We ran rev-vdW-DF2 on ZrW2MoS8 in Pmm2 and found that its volume per atom is 19 Å³ per atom.
We ran hybrid DFT (HSE06) on ordered LaCuAl1.5Ga1.5 in No. 5 and found that its volume per atom is 19 Å³ per atom.
When FeRbCs2F6 in No. 225 is calculated with DFT (r2SCAN), the volume per atom is 20 Å³ per atom.
When Pd4Cd3Ag2 in Immm is calculated with MACE-MPA-0 (machine-learned potential), the volume per atom is 17 Å³ per atom.
When Sn2BaO3 in No. 74 is calculated with SevenNet-0+D3(BJ) (machine-learned potential) (remark: doubtful: it relaxed to a cell whose proportions differ from the given one's by over 8%), the volume per atom is 23 Å³ per atom.
We ran hybrid DFT (HSE06) on Mo8C3P in No. 89 and found that its volume per atom is 12 Å³ per atom.
When α-Pt2Si is calculated with mBEEF, the volume per atom is 15 Å³ per atom. Experiment gives it a volume of 15.49 Å³/atom (diffraction).
When ordered Zn0.5Hg0.5S0.5Se0.5 in No. 9 is calculated with DFT-PBEsol, the volume per atom is 24 Å³ per atom.